DFT results

At the DFT (PBEsol) level, RbLiZnO2 in P3m1 (remark: without LO-TO splitting) shows a maximum zone-center phonon frequency (no LO-TO splitting) of 551 cm-1.
According to MVS, CaSc2PdPt in Cmcm, no. 63 has an average DOS within approximately ±0.2 eV of the Fermi level of 0.660 states/eV per atom.
According to r2SCAN meta-GGA, Zr2AuAg in Pmm2, no. 25 (on the lattice of Zr2AuZn) has an average DOS within approximately ±0.2 eV of the Fermi level of 1.021 states/eV per atom, an average Fermi velocity of 3.248 10⁵ m/s, an isotropically averaged Drude plasma energy of 4.763 eV and an orientation-averaged ρλ product of 9.712 10⁻¹⁶ Ω m².
At the DFT (PBEsol) level, SnSi5 in Imm2, no. 44 (-1.5% uniaxial strain along [001]) shows a longest Sn bond length in the first coordination shell of 2.585 Å and a ⟨ε_⊥⟩ of 0.451 %.
According to DFT (PBEsol), SrAlInSnO6 in R3, no. 146 (remark: without LO-TO splitting) has a maximum zone-center phonon frequency (no LO-TO splitting) of 662 cm-1.
At the r2SCAN meta-GGA level, rock-salt YN (+0.5% biaxial strain in the (001) plane) shows a volume of 14.8 Å^3/atom. In the lab, unstrained YN (Fm-3m) shows a volume of 14.50 Å³/atom (diffraction).
At the DFT (PBEsol) level, CsOsF6 in R-3 shows a volume of 18.4 Å^3/atom.
At the PBEsol+D3(BJ) level, KMg4SbBi2 in P4/mmm, no. 123 (+2.4% uniaxial strain along [001], other dimensions held) shows a strain-induced change in total energy of 2.500 meV/atom and a uniaxial stress (tension positive) of 1.117 GPa.
At the TM level, MnCo7 in Fm-3m, no. 225 shows a formation enthalpy of 0.02 eV atom⁻¹.
At the r2SCAN+D3(BJ) level, AuNO2F6 in P2/m, no. 10 (at 2 GPa) shows a unit cell dimension b of 5.451 Å, a ρ_calc of 4.961 g/cm^3, a d_min(Au–first shell) of 1.903 Å and a longest Au bond length in the first coordination shell of 1.906 Å.
At the DFT (PBEsol) level, Ti4AsSbBi2 in P2/m shows a bulk modulus K of 95 GPa.
According to vdW-DF3-opt2, NaHf2N3 in P-3m1 (-0.5% biaxial strain in the (0001) plane) (remark: without LO-TO splitting) has a maximum zone-center phonon frequency (no LO-TO splitting) of 640 cm-1.
According to r2SCAN meta-GGA, Ba3Bi4O9 in R32, no. 155 has a directionally averaged hole effective mass (harmonic mean) of 0.728 mₑ, a polycrystalline shear modulus in the Voigt-Reuss-Hill approximation of 20.74 GPa, a VRH-averaged elastic modulus E of 51.78 GPa, a ν_VRH of 0.248 and a longitudinal acoustic velocity (polycrystalline average) of 2.919 km s⁻¹.
According to r2SCAN meta-GGA, TiGeSi in F222, no. 22 has a formation enthalpy of -0.44 eV atom⁻¹.
At the GW (G0W0 from r2SCAN) level, MgZn3S2Se2 in Amm2, no. 38 shows a computed min. direct gap of 3.188 eV.
According to Stillinger-Weber (force field), CdHgZnSe3 in Cm, no. 8 has a volume of 26.0 Å^3/atom.
According to r2SCAN meta-GGA, IrNiGe4 in P4/mmm, no. 123 has an a of 4.116 Å, a cell length c of 5.739 Å, a ρ_calc of 9.245 g/cm^3, an average nearest-neighbor distance of 2.486 Å and a mean bond length at the Ni site for 8-fold coordination of 2.474 Å.
According to r2SCAN meta-GGA, Zr2GaSb3 in P-4m2, no. 115 (+1.2% shear strain between [100] and [001]) (remark: without LO-TO splitting) has a maximum zone-center phonon frequency (no LO-TO splitting) of 201 cm-1.
According to SevenNet-0 (machine-learned potential), Ba2Ag6SnPb in Amm2, no. 38 has a polycrystalline shear modulus in the Voigt-Reuss-Hill approximation of 11.25 GPa, a VRH-averaged elastic modulus E of 30.89 GPa, an ω_max(Γ) of the simulation cell of 167.4 cm-1, a ν_VRH of 0.373, a longitudinal acoustic velocity (polycrystalline average) of 2.709 km s⁻¹ and a polycrystalline transverse sound velocity of 1.218 km s⁻¹.
At the HISS level, SrPdNi in Imma shows an average DOS within approximately ±0.2 eV of the Fermi level of 0.268 states/eV per atom.
According to r2SCAN meta-GGA, CsTiO6Cl in P312, no. 149 (-1.2% biaxial strain in the (0001) plane) has a volume of 15.2 Å^3/atom.
According to HISS, CuNiSn4 in R-3m has a computed electronic band gap of 0.00 eV.
According to MS-B86bl, TaRh2Al3 in P4mm (on the lattice of TaAg2Al3) has a computed electronic band gap of 0.00 eV.
According to DFT (PBEsol), AlB2-type ZrB2 (+1% biaxial strain in the (10-10) plane) has a lowest ω_opt(Γ) (< 0 if imaginary) of 443.8 cm-1.
At the HSE06 hybrid DFT level, CaN6 in Fddd, no. 70 shows a ρ_calc of 2.190 g/cm^3, an average nearest-neighbor distance of 1.362 Å, an a of 5.922 Å, a unit cell dimension b of 11.09 Å, a cell length c of 11.47 Å and a mean Ca-site bond distance (CN = 8) of 2.586 Å. When it is measured, the density is 2.2 g/cm³ and a = 5.954, b = 11.036, c = 11.331 Å (single crystal, single-crystal X-ray diffraction, on the paper's own axes).
According to DFT (PBEsol), FeGeN2 in P63/mmc, no. 194 has a lowest ω_opt(Γ) (< 0 if imaginary) of 66.70 cm-1.
At the HSE06 hybrid DFT level, Mg3BN3 in P4/mmm, no. 123 (+1.2% uniaxial strain along [110]) shows a computed electronic band gap of 1.23 eV.
At the DFT (PBEsol) level, CaFeOTe in P21/m, no. 11 (remark: doubtful: differences from other cells or methods may come from unequal k-meshes, smearings or other settings) shows a maximum local spin moment of 2.904 μB.
At the HSE06 hybrid DFT level, BaCuSn in P4/nmm, no. 129 shows a formation enthalpy of -0.43 eV atom⁻¹.
At the r2SCAN meta-GGA level, Cd4Zn3S6Se in R3m (-1% biaxial strain in the (0001) plane) shows a lowest ω_opt(Γ) (< 0 if imaginary) of 23.83 cm-1.
At the B1WC level, Ga2AlN2P in Imm2 (+1.5% biaxial strain in the (100) plane, other dimensions held) shows a computed electronic band gap of 0.88 eV.
At the DFT (PBEsol) level, Ca2AlNbO6 in Fm-3m, no. 225 shows a polycrystalline shear modulus in the Voigt-Reuss-Hill approximation of 107.4 GPa, a VRH-averaged elastic modulus E of 269.9 GPa, an elastic tensor component C11 of 339.8 GPa, an elastic tensor component C12 of 107.3 GPa, an elastic tensor component C44 of 101.9 GPa and an ω_max(Γ) of the simulation cell of 892.8 cm-1.